{"compound": "rhombohedral BaTiO3", "space_group": "R3m", "system": "+0.5% biaxial strain in the (0001) plane", "method": "DFT (r2SCAN)", "calculated minimum direct energy gap [eV]": 3.122, "observed": "unstrained BaTiO3 (tetragonal, P4mm): smallest direct gap 3.13 eV (single crystal, 298 K, from k^2 extrapolation, optical absorption edge)"}
{"compound": "antifluorite dilithium oxide", "system": "-2% (001) biaxial strain", "method": "HSE06@PBE", "calculated minimum direct energy gap [eV]": 7.410}
{"compound": "zinc-blende cadmium(II) telluride", "system": "+1.2% (001) biaxial strain", "method": "PBE+D3(BJ)+SOC", "calculated minimum direct energy gap [eV]": 0.385, "observed": "unstrained CdTe (F-43m): band gap 1.5 eV (bulk)"}
{"compound": "GaAlN2", "space_group": "P3m1", "system": "+3% biaxial strain in the (0001) plane, other dimensions held", "method": "AM05", "calculated minimum direct energy gap [eV]": 2.461}
{"compound": "otavite (cadmium(II) carbonate)", "method": "DFT (PBE)", "calculated minimum direct energy gap [eV]": 3.631}
{"compound": "cubic boron nitride", "system": "external pressure of 16 GPa", "method": "GW (G0W0@PBE)", "calculated minimum direct energy gap [eV]": 11.28, "observed": "BN (hexagonal (h-BN), P63/mmc): smallest direct gap 6.45 eV (film, doped, 300 K, photocurrent excitation spectroscopy)"}
{"compound": "C", "space_group": "Fd-3m", "system": "-2% biaxial strain in the (001) plane", "method": "DFT (PBEsol)", "calculated minimum direct energy gap [eV]": 5.423, "observed": "unstrained C (Fd-3m): smallest direct gap 7.3 eV (ultraviolet reflectance with Kramers-Kronig analysis)"}
{"compound": "rock-salt KBr", "space_group": "Fm-3m", "system": "at 6 GPa", "method": "GW (G0W0@LDA)", "calculated minimum direct energy gap [eV]": 7.580, "observed": "KBr (Fm-3m) at ambient pressure: optical gap 6.7 eV (lowest absorption peak)"}
{"compound": "rock-salt rubidium hydride", "space_group": "#225", "method": "GW (G0W0@PBE)", "calculated minimum direct energy gap [eV]": 5.263, "observed": "optical gap 4.91 eV (at an unstated temperature, by optical transmission)"}
{"compound": "anatase TiO2", "space_group": "I41/amd", "system": "+1% biaxial strain in the (001) plane", "method": "GW (G0W0@PBE)", "calculated minimum direct energy gap [eV]": 3.877, "observed": "unstrained TiO2 (anatase, I41/amd): smallest direct gap 3.98 eV (experiment quoted from earlier work)"}
{"compound": "zinc-blende boron monoarsenide", "method": "SCAN", "calculated minimum direct energy gap [eV]": 3.571, "observed": "smallest direct gap 4.12 eV (298 K, ellipsometry)"}
{"compound": "tetragonal ordered Hg0.5Zn0.5Te", "space_group": "#115", "method": "DFT (PBEsol)", "remark": "doubtful: the gap is so narrow that the bands may be crossed or inverted", "calculated minimum direct energy gap [eV]": 0.047}
{"compound": "hexagonal diamond elemental silicon", "space_group": "#194", "system": "external pressure of 2 GPa", "method": "hybrid DFT (HSE06)", "calculated minimum direct energy gap [eV]": 1.780, "observed": "Si (Fd-3m) at ambient pressure: smallest direct gap 3.4 eV (298 K, at Γ)"}
{"compound": "cubic ordered Ga0.25Al0.75As", "space_group": "#215", "system": "keeping the InAl3As4 lattice", "method": "hybrid DFT (HSE06)", "calculated minimum direct energy gap [eV]": 1.842, "observed": "unstrained Ga0.25Al0.75As (alloy, F-43m): smallest direct gap 2.42 eV (300 K, Schottky barrier photoresponse)"}
{"compound": "CaCd2P2", "space_group": "P-3m1", "method": "DFT (PBEsol)", "calculated minimum direct energy gap [eV]": 0.889, "observed": "band gap 1.58 eV (powder, photoluminescence)"}
{"compound": "hexagonal ordered Si0.5Ge0.5", "space_group": "#187", "system": "(0001) biaxial strain, ε∥ = +3.6%, ε⊥ = 0", "method": "DFT (LDA)", "remark": "doubtful: the gap is so narrow that the bands may be crossed or inverted", "calculated minimum direct energy gap [eV]": 0.156}